[LDA] B2NP (No. 115): lowest q = 0 optical phonon frequency ν_opt (minus sign if imaginary) = 407.6 cm^-1
[PET-MAD-S 1.6 (machine-learned potential)] hawleyite (cadmium sulfide), pressurized to 1 GPa: atomic volume = 25.0 Å3/atom [measured: CdS (F-43m) at ambient pressure: volume = 24.81 Å³/atom (diffraction)]
[PBE] sodium telluride (Na2Te) (No. 225): hole effective mass (harmonic mean over directions) = 0.646 m0
[PBEsol] MgPd (No. 221), cell parameters taken from MgAu: density of states N(E) averaged over approximately E_F ± 0.2 eV = 0.477 states/eV per atom, Fermi velocity averaged over the Fermi surface = 7.883 10⁵ m/s, isotropically averaged Drude plasma energy = 7.503 eV, bulk resistivity × MFP, directional mean = 8.310 10⁻¹⁶ Ω m²
[PBEsol] GeSi3 (P3m1): θ_D from the mean sound velocity = 517.7 K
[LDA] LiMgAgSn (F-43m): lowest q = 0 optical phonon frequency ν_opt (minus sign if imaginary) = 119.9 cm^-1
[LDA] Cu2LaO4Y (No. 10) (remark: doubtful): hole effective mass (harmonic mean over directions) = 1.747 m0
[GW (G0W0 from PBE)] lead titanate (PbTiO3) (No. 99): theoretical direct band gap = 3.890 eV